Compound & Space group & System & Functional & Remark & Highest phonon wavenumber at q = 0 (without LO–TO splitting) [cm⁻¹] & experiment \\
\hline
WC-type VN & P-6m2 & - & optB88-vdW & without LO-TO splitting & 579 & - \\
Ba2ZrS4 & I4/mmm & - & LDA & without LO-TO splitting & 390 & - \\
BiPbLi & F-43m & - & GGA-PBEsol & without LO-TO splitting & 195 & - \\
Pb2GeSi5 & Cm & keeping the Sn2GeSi5 lattice & GGA-PBE & without LO-TO splitting & 434 & - \\
dhcp Pd & - & - & PET-OMat-S (machine-learned potential) & without LO-TO splitting & 209 & - \\
BiSbS2I2 & Pmn21 & uniaxial [100] strain of +1.5% & SevenNet-0+D3(BJ) (machine-learned potential) & without LO-TO splitting & 282 & - \\
SiGe & P-6m2 & uniaxial [11-20] strain of +0.8% & GFN1-xTB (tight binding) & without LO-TO splitting & 432 & Si0.5Ge0.5 (diamond-type random alloy, Fd-3m): highest zone-centre phonon 490 cm⁻¹ (film, 300 K, Raman scattering) \\
GaSc2N3 & P-3m1 & uniaxial strain ∥ [11-20]: -2.4%, transverse dimensions constant & PET-MAD-S 1.6 (machine-learned potential) & without LO-TO splitting & 718 & - \\
rhombohedral GeTe & - & (0001)-plane biaxial strain: +1.5% & GGA-PBE & without LO-TO splitting & 129 & unstrained GeTe (rhombohedral, R3m): highest zone-centre phonon 140 cm⁻¹ (A1 mode, Raman) \\
NbZrN2 & P4/mmm & uniaxial [110] strain of -3% & PET-OMat-S (machine-learned potential) & without LO-TO splitting & 556 & - \\
B2 AlIr & - & - & PET-MAD-S 1.6 (machine-learned potential) & without LO-TO splitting & 281 & - \\
AuCs & Pm-3m & keeping the RbAu lattice & r²SCAN & without LO-TO splitting & 76 & - \\
Pd3Ir & P-6m2 & - & SevenNet-l3i5 (machine-learned potential) & without LO-TO splitting & 204 & - \\
MgCo4O5 & I-4 & - & rigid-ion Morse (force field) & without LO-TO splitting & 554 & - \\
Mo4Se7Te & Pm & - & SevenNet-0+D3(BJ) (machine-learned potential) & without LO-TO splitting & 346 & - \\
Al2CS & R3m & uniaxial [1-100] strain of +1% & GGA-PBEsol & without LO-TO splitting & 729 & - \\
OsMg2H6 & Fm-3m & - & SevenNet-0 (machine-learned potential) & without LO-TO splitting & 2499 & - \\
TiZrO4 & I-4m2 & (001)-plane biaxial strain: +1% & LDA & without LO-TO splitting & 661 & unstrained TiZrO4 (alloy, Pbcn): highest zone-centre phonon 799 cm⁻¹ (Raman spectroscopy) \\
O3-ScNaO2 & - & (0001)-plane biaxial strain: +4.5% & GGA-PBEsol & without LO-TO splitting & 487 & - \\
InN & F-43m & +3% uniaxial strain along [110] & PET-OMat-S (machine-learned potential) & without LO-TO splitting & 433 & InN (F-43m): highest zone-centre phonon 457 cm⁻¹ (film, Raman scattering) \\
AlCaGe & P-6m2 & - & r²SCAN & without LO-TO splitting & 380 & - \\
GeSiO4 & Cmmm & uniaxial [010] strain of +2% & rigid-ion Morse (force field) & without LO-TO splitting & 986 & - \\
RhCd2 & P4/mmm & -0.8% biaxial strain in the (001) plane & WC & without LO-TO splitting & 240 & - \\
Mg4ZnSb & R-3m & - & PET-OMAD-S (machine-learned potential) & without LO-TO splitting & 253 & - \\
ZrHfS4 & - & two-dimensional (2D) nanosheet, uniaxially strained by +1.6% along a shortest lattice vector & GGA-PBEsol & without LO-TO splitting & 330 & - \\
Ga3AlN4 & P3m1 & uniaxial [11-20] strain of -1.5% & r²SCAN & without LO-TO splitting & 784 & - \\
CrCdS2 & R3m & - & PET-OMat-S (machine-learned potential) & without LO-TO splitting & 286 & - \\
FeSi2 & P4/mmm & - & PET-OMat-S (machine-learned potential) & without LO-TO splitting & 533 & - \\
NbPI & P-6m2 & - & PBE+D3(BJ) & without LO-TO splitting & 297 & - \\
Al3GaN4 & P-4m2 & - & GGA-PBEsol & without LO-TO splitting & 811 & - \\
WSeTe & P-3m1 & (0001) plane strained biaxially by +2%, remaining dimensions unchanged & SevenNet-0+D3(BJ) (machine-learned potential) & without LO-TO splitting & 235 & - \\
Zr2LaNaO6 & Amm2 & - & MACE-MPA-0 (machine-learned potential) & without LO-TO splitting & 775 & - \\